First-principles data

Task: estimate the HSE06 result for BaMgAsF (P4/nmm).
Answer: theoretical band gap 2.20 eV

Q: What does PET-OMat-S (machine-learned potential) give for Sc3Ir3Co3AlIn2 (Imm2)?
A: The volume is 15.6 Å³/atom.

Q: What does AM05+U give for Gd3ScO (Pm-3m) (at 1.5 GPa) (remark: not the ground state)?
A: The net magnetic moment is 4.43 μB/atom.

Q: What does AM05 give for SrZnCdF6 (P312) (+2% biaxial strain in the (0001) plane)?
A: The theoretical smallest direct gap is 4.405 eV.

Task: estimate the rigid-ion Morse (force field) result for burnt lime (+1.5% uniaxial strain along [110]).
Answer: volume 13.7 Å³/atom
In experiments on unstrained CaO (Fm-3m), the volume is 13.91 Å³/atom (diffraction).

Q: What does r2SCAN give for HfAuZn2 (Fm-3m)?
A: The formation energy is -0.20 eV/atom.

Q: What does HSE06 give for Ba2Bi3 (Immm) (+2% biaxial strain in the (001) plane)?
A: The volume is 40.2 Å³/atom.
When unstrained Ba2Bi3 (Immm) is measured, the volume is 38.43 Å³/atom (293 K, diffraction).

Q: What does PBEsol give for ZrVSi2O7 (C2)?
A: The volume is 11.5 Å³/atom.

Task: estimate the vdW-DF-cx result for VFe4Pd (F-43m) (on the lattice of NbFe4Pd) (remark: doubtful).
Answer: net magnetic moment 1.17 μB/atom

Q: What does MACE-MPA-0 (machine-learned potential) give for VCu3 (Fm-3m)?
A: The volume is 12.6 Å³/atom.

Task: estimate the r2SCAN result for Ba2BiNbO6 (C2/m).
Answer: volume 15.8 Å³/atom

Task: estimate the r2SCAN result for YTiNi4Ga2 (P-6m2) (on the lattice of YScNi4Ga2).
Answer: resistivity from phonons at 300 K (in the basal plane) 27.95 μΩ cm, resistivity from phonons at 300 K (along c) 98.12 μΩ cm, electron-phonon coupling constant λ 0.494 and electrons' mean free path at 300 K 3.880 nm

Q: What does PBEsol give for CaPb3Ga4O10 (P1)?
A: The mean electron effective mass is 0.41 m_e.

Q: What does r2SCAN give for Ba4MgSn (P4/mmm)?
A: The volume is 49.2 Å³/atom.

Task: estimate the PET-OMAD-S (machine-learned potential) result for Hf3ZrIn2 (P-3m1).
Answer: bulk modulus 105 GPa

Q: What does SevenNet-l3i5 (machine-learned potential) give for WNbZrSnS8 (P-1)?
A: The shear modulus (Hill average) is 18.99 GPa, the Young's modulus (Hill average) is 48.43 GPa, the Poisson's ratio (Hill average) is 0.275, the longitudinal speed of sound in a polycrystal is 3.642 km/s, the transverse speed of sound in a polycrystal is 2.029 km/s and the elastic Debye temperature is 239.0 K.